1. trigonal RaAlO6I (space group P312, No. 149): HSE06+BSE binding energy E_bind of the lowest momentum-direct exciton 1.580 eV, refractive index at λ = 589 nm from the Bethe–Salpeter equation 1.841
2. hexagonal RbY2InS4 (space group P-6m2, No. 187): HSE06+BSE binding energy E_bind of the lowest momentum-direct exciton 0.361 eV, lowest dipole-allowed exciton energy 2.658 eV, refractive index at λ = 589 nm from the Bethe–Salpeter equation 2.832
3. Li3NbS3Te (space group R3m): HSE06+BSE binding energy E_bind of the lowest momentum-direct exciton 1.816 eV, lowest dipole-allowed exciton energy 2.008 eV
4. monoclinic BaGeAs2O8 (space group C2/m, No. 12): HSE06+BSE binding energy E_bind of the lowest momentum-direct exciton 0.757 eV, lowest dipole-allowed exciton energy 4.393 eV, refractive index at λ = 589 nm from the Bethe–Salpeter equation 1.869
5. triclinic Y4Al3GaO12 (space group P-1, No. 2): HSE06+BSE binding energy E_bind of the lowest momentum-direct exciton 0.752 eV, lowest dipole-allowed exciton energy 6.710 eV, refractive index at λ = 589 nm from the Bethe–Salpeter equation 1.988
6. tetragonal RbK2CuSe2 (space group I4/mmm, No. 139): HSE06+BSE binding energy E_bind of the lowest momentum-direct exciton 0.713 eV
7. trigonal SrTa2O6 (space group P-31m, No. 162): G0W0+BSE binding energy E_bind of the lowest momentum-direct exciton 1.313 eV, lowest dipole-allowed exciton energy 5.167 eV, refractive index at λ = 589 nm from the Bethe–Salpeter equation 2.018
8. Na2MgC2O6 (space group R-3m): HSE06+BSE binding energy E_bind of the lowest momentum-direct exciton 2.301 eV, refractive index at λ = 589 nm from the Bethe–Salpeter equation 1.642 [measured: Na2MgC2O6 (R-3): refractive index = 1.45 (at 589 nm, along c)]
9. orthorhombic SiO2 (space group Ama2, No. 40): HSE06+BSE binding energy E_bind of the lowest momentum-direct exciton 1.347 eV, refractive index at λ = 589 nm from the Bethe–Salpeter equation 1.527 [measured: SiO2 (quartz): refractive index = 1.544 (at 589 nm, single tabulated index); SiO2 (α-quartz, P3121): exciton binding energy = 0.6 eV (single crystal, approximate, absorption edge minus first exciton peak)]
10. cubic Cs2LiAlCl6 (space group Fm-3m, No. 225), +2.25% biaxial strain in the (111) plane, other dimensions held: HSE06+BSE binding energy E_bind of the lowest momentum-direct exciton 0.897 eV, refractive index at λ = 589 nm from the Bethe–Salpeter equation 1.850
11. ScNbO4 (space group Cmc21), +2.4% biaxial strain in the (001) plane: HSE06+BSE binding energy E_bind of the lowest momentum-direct exciton 0.560 eV, refractive index at λ = 589 nm from the Bethe–Salpeter equation 2.285
12. trigonal CsNaPbF6 (space group P312, No. 149): HSE06+BSE binding energy E_bind of the lowest momentum-direct exciton 3.573 eV, lowest dipole-allowed exciton energy 2.815 eV
13. LaSc3O6 (space group R-3), on the lattice of YSc3O6: HSE06+BSE (remark: doubtful) binding energy E_bind of the lowest momentum-direct exciton 0.703 eV, lowest dipole-allowed exciton energy 5.176 eV, refractive index at λ = 589 nm from the Bethe–Salpeter equation 2.118
14. YLuPSbO8 (space group I-4m2), on the lattice of YLuPAsO8: HSE06+BSE (remark: doubtful) binding energy E_bind of the lowest momentum-direct exciton 0.914 eV, lowest dipole-allowed exciton energy 4.528 eV, refractive index at λ = 589 nm from the Bethe–Salpeter equation 1.876
15. tetragonal HfZrO4 (space group P-42_1m, No. 113), on the lattice of HfTiO4: HSE06+BSE binding energy E_bind of the lowest momentum-direct exciton 0.508 eV, refractive index at λ = 589 nm from the Bethe–Salpeter equation 2.127
16. CaO, -0.8% uniaxial strain along [110]: HSE06+BSE binding energy E_bind of the lowest momentum-direct exciton 0.471 eV, lowest dipole-allowed exciton energy 5.182 eV, refractive index at λ = 589 nm from the Bethe–Salpeter equation 2.018 [measured: unstrained CaO (lime, Fm-3m): refractive index = 1.84 (average index)]
17. monoclinic Sr3Ca2ZnN3Cl3 (space group Cm, No. 8): HSE06+BSE binding energy E_bind of the lowest momentum-direct exciton 0.486 eV, lowest dipole-allowed exciton energy 2.639 eV, refractive index at λ = 589 nm from the Bethe–Salpeter equation 2.446
18. thortveitite-type Sc2Si2O7, +0.5% uniaxial strain along [001]: HSE06+BSE binding energy E_bind of the lowest momentum-direct exciton 1.147 eV, lowest dipole-allowed exciton energy 5.825 eV, refractive index at λ = 589 nm from the Bethe–Salpeter equation 1.871 [measured: unstrained Sc2Si2O7 (C2/m): refractive index = 1.785 (at 589 nm, middle principal value)]
19. rhombohedral H3SBr (space group R3m, No. 160), +1.5% uniaxial strain along [1-100]: HSE06+BSE binding energy E_bind of the lowest momentum-direct exciton 0.783 eV, lowest dipole-allowed exciton energy 4.922 eV, refractive index at λ = 589 nm from the Bethe–Salpeter equation 2.199
20. LaZrTaO6 (space group P42nm): HSE06+BSE (remark: doubtful) binding energy E_bind of the lowest momentum-direct exciton 0.487 eV, refractive index at λ = 589 nm from the Bethe–Salpeter equation 2.241
21. monoclinic BaHfAs2O8 (space group C2/m, No. 12), at 4 GPa: HSE06+BSE binding energy E_bind of the lowest momentum-direct exciton 0.935 eV, lowest dipole-allowed exciton energy 5.140 eV, refractive index at λ = 589 nm from the Bethe–Salpeter equation 1.883
22. rhombohedral NaScAg2Cl6 (space group R3, No. 146), +1.5% biaxial strain in the (0001) plane, other dimensions held: HSE06+BSE binding energy E_bind of the lowest momentum-direct exciton 1.179 eV, lowest dipole-allowed exciton energy 3.277 eV, refractive index at λ = 589 nm from the Bethe–Salpeter equation 1.925
23. KInS2 (space group R3m): HSE06+BSE binding energy E_bind of the lowest momentum-direct exciton 0.343 eV, refractive index at λ = 589 nm from the Bethe–Salpeter equation 2.582
24. TlScF6 (space group R-3), +3.6% uniaxial strain along [0001], other dimensions held: HSE06+BSE binding energy E_bind of the lowest momentum-direct exciton 1.936 eV, lowest dipole-allowed exciton energy 4.331 eV, refractive index at λ = 589 nm from the Bethe–Salpeter equation 1.677